MnSnO3 (space group R-3), on the lattice of MgSnO3
functional: HSE06 hybrid DFT
remark: without LO-TO splitting
highest-frequency Γ mode without LO–TO splitting: 685 1/cm

strontium copper antimonide (SrCuSb) (space group P-6m2)
functional: HSE06 hybrid DFT
calculated VBM–CBM gap: 0.0 eV

radium gold indium oxide (Ra2AuInO4) (space group P4/mmm), under biaxial strain of +1.5% in the (110) plane
functional: HSE06 hybrid DFT
strain component in the direction normal to (110): -0.986 %

zirconium platinum antimonide (Zr6PtSb2) (space group P-62m)
functional: DFT (PBEsol)
average DOS within approximately ±0.4 eV of the Fermi level: 0.730 states/eV per atom

lead tin selenide (PbSn3Se4) (space group Cmmm)
functional: revPBE0
calculated VBM–CBM gap: 0.4 eV

Co2PdPt5 (space group I4/mmm), +1.2% uniaxial strain along [001]
functional: DFT (PBEsol)
minimum optical phonon frequency ω_min at the Γ point (imaginary modes negative): 58.86 1/cm

InGaSb2Se2 (space group Pm)
functional: r²SCAN+D3(BJ)
max. Γ phonon freq. (computed cell): 248.7 1/cm
energy relative to the composition-weighted average of InSbSe and GaSbSe in their Pm forms: 8.665 meV/atom

LuYO4 (space group Cm)
functional: OFR2
directionally averaged hole effective mass (harmonic mean): 2.095 m₀

Zr4CdSiC2 (space group P-6m2)
functional: r2SCAN meta-GGA
average DOS within approximately ±0.2 eV of the Fermi level: 0.446 states/eV per atom

intermetallic Ni3Sn (space group Pm-3m), same cell size and shape as Ni3Ga
functional: r2SCAN meta-GGA
mean nearest-neighbour (NN) spacing: 2.503 Å
mean distance d_avg of the 12 nearest atoms from the Sn site: 2.503 Å

cesium indium bromide (CsInBr2) (space group R-3m)
functional: PET-OMAD-S (machine-learned potential)
heat of formation: -1.3 eV/atom

intermetallic Ir2Ni (space group P-3m1), uniaxially strained by +1% along [11-20]
functional: DFT (PBEsol)
minimum optical phonon frequency ω_min at the Γ point (imaginary modes negative): 98.00 1/cm

InAl3P3Bi (space group P3m1)
functional: HSEsol
calculated VBM–CBM gap: 0.3 eV

zinc-blende InP, +1.8% [001]/[110] shear strain
functional: HSE06 hybrid DFT
remark: without LO-TO splitting
highest-frequency Γ mode without LO–TO splitting: 302 1/cm
measured: unstrained InP (zinc blende, F-43m): highest zone-centre phonon 302 cm⁻¹ (confocal micro-Raman)

W3S8O (space group Cmmm), external pressure of 2 GPa
functional: r2SCAN meta-GGA
remark: without LO-TO splitting
highest-frequency Γ mode without LO–TO splitting: 531 1/cm

magnesium zinc telluride (Mg3Zn2Te5) (space group I-4m2), uniaxially strained by +2.25% along [001]
functional: r²SCAN+D3(BJ)
mean clamped-ion dielectric constant: 5.977
zero-frequency electronic refractive index (directional average): 2.445
birefringence (n_e − n_o): -0.019

zirconium nitride (Zr4N) (space group Pm-3m)
functional: LAK
heat of formation: -0.7 eV/atom

sodium lithium palladium oxide (NaLiPd3O4) (space group Imm2)
functional: DFT (PBEsol)
remark: doubtful: the cell and its end members may not have kept one structure
energy relative to the composition-weighted average of Na2Pd3O4 and Li2Pd3O4 in their Immm forms: 7.666 meV/atom

YIn5O9 (space group Cm)
functional: DFT (PBEsol)
cell volume per atom: 12 Å3/atom

moganite (SiO2), under biaxial strain of +1% in the (010) plane
functional: HSE06 hybrid DFT
calculated lowest direct band-gap energy E_dir: 7.891 eV
measured: unstrained SiO2 (P42/mnm): optical gap 8.75 eV (single crystal, 290 K, optical absorption threshold)

V6SiAs (space group Pm-3)
functional: PET-MAD-S 1.6 (machine-learned potential)
compression modulus: 175 GPa

CaTlSbI4Br2 (space group C2)
functional: DFT (PBEsol)
minimum optical phonon frequency ω_min at the Γ point (imaginary modes negative): 15.79 1/cm
mean clamped-ion dielectric constant: 5.213
zero-frequency electronic refractive index (directional average): 2.283

intermetallic NbRuRhCu (space group Pmmm)
functional: DFT (PBEsol)
minimum optical phonon frequency ω_min at the Γ point (imaginary modes negative): 141.2 1/cm
electron-phonon interaction constant lambda: 0.414
mean free path of electrons at 300 K: 4.385 nm

Cu (space group Fm-3m), +2% uniaxial strain along [110]
functional: DFT (PBEsol)
electrical resistivity at 300 K: 2 uOhm cm
measured: unstrained Cu (Fm-3m): resistivity 1.72 μΩ cm (OFHC copper)